Compound; Symmetry; System; measured; Method; Theoretical band gap [eV]
wurtzite GaP; #186; at 4 gigapascals; GaP (P63mc): band gap 2.19 eV (nanostructure, film, 10 K, photoluminescence excitation); r2SCAN; 1.73
trigonal In₂AlAs₂Sb; #164; -; -; LDA (VWN); 0.00
orthorhombic intermetallic MoSn₂; #70; -; -; HSEsol; 0.00
Al3NiRh; P3m1; -; -; GW (G0W0@PBE); 0.00
tetragonal HfZrN₂O; #107; at the lattice parameters of HfTiN₂O; -; LDA+U; 1.45
WNi7; I4/mmm; -; -; HSE06; 0.00
YPtNi3Pd; Imma; -; -; HSE06; 0.00
triclinic zirconium tin platinum selenide (ZrSnPt₂Se₈); #1; (001) plane strained biaxially by +2%; -; HSE06; 1.15
spinel CdIn2O4; Fd-3m; at 4 GPa; -; r2SCAN; 1.64
monoclinic CaIn₂SiO₆; #9; at 4 gigapascals; -; r2SCAN; 2.84
monoclinic Ba₂SiSe₂S₂; #11; -; -; GW (G0W0@HSE06); 4.09
monoclinic scandium oxide (ScO₂); #12; -; -; HSE12; 5.80
tetragonal Cu₂ZnGeSe₄; #82; -; band gap 1.38 eV (powder, diffuse reflectance); HSE06; 1.19
Ba2BiTaO6; Pmm2; -3% uniaxial strain along [010], other dimensions held; Ba2BiTaO6 (R-3): band gap 3.2 eV (film, 40 nm, optical absorption); HSE06@PBE; 2.95
hexagonal neptunium chloride (NpCl₃); #176; -; -; HSE06+SOC; 2.93
orthorhombic scandium sulfide (Sc₃S₄); #65; -; -; HSE06; 0.00
TaPtSe4; P2/m; -; -; MS-B86bl; 0.00
rhombohedral intermetallic NpNi₂; #166; -; -; HSE06; 0.00
monoclinic ZrSi₆C₃Ge₄; #8; -; -; r2SCAN; 0.00
C2N2; Pbca; at 2 GPa; -; HSE06+D3; 5.77
Sn4H6Cl10Si4; P-1; -; -; HSEsol; 4.17
tetragonal potassium hafnium tantalum oxide (K₂HfTaO₆); #123; -; -; vdW-DF-C09; 0.00
triclinic C₁₀H₄Cl₅NO₂S; #2; -; -; HSE06+D3(BJ); 3.30
orthorhombic intermetallic Ti₄PtNiAl₆; #44; (001) plane strained biaxially by +1%; -; vdW-DF-cx; 0.00
Ga2AlN2P; Imm2; -; -; r2SCAN; 0.57
trigonal intermetallic Zr₂PdAu₃Al₂; #156; -; -; PBEsol+DMFT; 0.00
rhombohedral gadolinium thallium selenide (GdTlSe₂); #166; -; -; HSE06; 1.66
rhombohedral chromium bismuth telluride (CrBiTe₂); #166; -; -; HSE06; 0.00
tetragonal Ba₂InO₃Br; #129; -; -; PBEsol; 2.01
rhombohedral Sc₂STe₂; #166; -; -; LDA (VWN); 0.00
Ca3Ag2Al; P4/mmm; -; -; HISS; 0.00
Cd7BeS6Se2; P3m1; +2% biaxial strain in the (11-20) plane; -; DD-RSH-CAM; 1.74